We ran HSE06 on Ni3Sn-type lanthanum trialuminide (space group P6₃/mmc, #194) and found that its cell parameter a is 6.623 Å and its length of lattice vector c is 4.688 Å. As measured, it has a = 6.662, c = 4.609 Å (powder, X-ray diffraction).
We ran rev-vdW-DF2 on δ-diyttrium trisulfide and found that its cell parameter a is 10.157 Å, its unit-cell parameter b is 4.003 Å, its length of lattice vector c is 17.552 Å and its ∠(a, c) is 98.63 deg.
We ran PBEsol on Mn2SiO4 (space group Pnma) and found that its polycrystalline shear modulus G is 42.7 GPa, its orientation-averaged Young's modulus is 115 GPa, its ν (polycrystalline) is 0.347, its elastic tensor component C11 is 153 GPa, its elastic tensor component C12 is 91.6 GPa and its elastic tensor component C13 is 86.0 GPa. In the lab, it shows a shear modulus of 54 GPa (olivine, single crystal, 298 K, isotropic average) and a Poisson's ratio of 0.315 (300 K, isotropic aggregate average, from elastic constants).
When TlInP2Se6 (space group P-1) (on the r2SCAN+rVV10 structure) is calculated with r2SCANh, the calculated bandgap is 2.28 eV.